Simulation summary

GW (G0W0 from PBE) gives tetragonal hafnium dioxide (at 6 GPa) a computed minimum direct energy gap of 6.515 eV. In the lab, HfO2 (monoclinic, P21/c) at ambient pressure shows a smallest direct gap of 5.61 eV (powder, 300 K, diffuse reflectance).
PET-OMAD-S (machine-learned potential) predicts that In<sub>2</sub>PAs in R3m has a frequency of the lowest Γ-point optical mode (negative values denote imaginary frequencies) of 47.39 1/cm.
PBE+U gives Sr<sub>2</sub>RuMnO<sub>6</sub> in I4/m a magnetization M of 0.13 μB per atom.
LDA predicts that marcasite-type FeSe2 in Pnnm (+3% uniaxial strain along [001]) (remark: doubtful) has a mean atomic volume of 16.0 A^3/atom. Experimentally, unstrained FeSe2 (Pnnm) has a volume of 16.51 Å³/atom (148 K, diffraction).
PBE gives rhombohedral KNbO3 in R3m an enthalpy of formation of -2.56 eV atom⁻¹. Experiment gives KNbO3 (orthorhombic perovskite, Amm2) a formation enthalpy of -1336 kJ/mol, or -2.769 eV/atom (powder, 298 K, oxide melt solution calorimetry with thermochemical cycle).
PET-OMAD-S (machine-learned potential) predicts that VTa<sub>5</sub>C<sub>6</sub> in P-3m1 has an elastic tensor component C<sub>44</sub> of 213.2 GPa, a Poisson's ratio ν<sub>H</sub> in the Hill approximation of 0.270, an isotropic aggregate V<sub>P</sub> of 6.222 km/s, a S-wave velocity of the polycrystalline material of 3.495 km/s and a Debye temperature Θ<sub>D</sub> from the average sound velocity of 527.4 K.
PET-OMat-S (machine-learned potential) gives LaSc<sub>2</sub>N<sub>3</sub> in P-3m1 a mean atomic volume of 13.7 A^3/atom.
r2SCAN predicts that Ta2NbVO10 in Pm (-2.4% biaxial strain in the (001) plane) (remark: doubtful) has an effective mass of electrons of 2.28 m0.
SevenNet-0 (machine-learned potential) gives K<sub>2</sub>AgVSe<sub>4</sub> in Fddd (-1% biaxial strain in the (001) plane) a mean atomic volume of 30.2 A^3/atom. In experiments on unstrained K2AgVSe4 (Fddd), the volume is 28.67 Å³/atom (diffraction).
PBE gives Al3GaP4 in P-43m a cell parameter a of 5.506 Å, a ρ of 2.731 g cm⁻³ and a mean nearest-neighbor separation of 2.383 Å.
PBE predicts that YAl<sub>2</sub>N<sub>3</sub> in Immm has a direction-averaged hole mass m<sub>h</sub> (harmonic mean) of 0.404 m0.
r2SCAN gives Mn<sub>3</sub>Cu<sub>2</sub>TeO<sub>8</sub> in R-3m a magnetization M of 0.93 μB per atom.